DFT results

| Formula | Space group | Case | Theory | Computed band gap [eV] | experiment |
|---|---|---|---|---|---|
| K2PtCl6-type Rb2TeCl6 | - | - | HSE06@PBE | 3.33 | optical gap 2.38 eV (300 K, diffuse reflectance) |
| TlBiCl4 | Cmmm | - | LDA | 1.41 | - |
| BaCa3Ti4O12 | Im-3m | - | PBE0 | 4.02 | - |
| c-BP | - | (110) facet, 20.8 Å thin film | r²SCAN | 0.61 | bulk BP (F-43m): band gap 2.0 eV (298 K) |
| CdHgTe2 | - | (11-20)-cut slab, thickness ≈ 9 Å, indexed as {110} in the underlying cubic cell, Se substituted for the outermost Te | HSE06 | 1.42 | - |
| RbBr | Pm-3m | - | HSE06@PBE | 5.64 | RbBr (rock salt, Fm-3m): band gap 7.2 eV (mostly low-temperature values) |
| SnSi3 | C2/m | (110) facet, film thickness: 3.9 Å, termination: H | PBE0@PBE | 4.37 | - |
| Ga3P2As | Imm2 | (010) surface, 17.5 Å film | HSE06@PBE | 1.49 | - |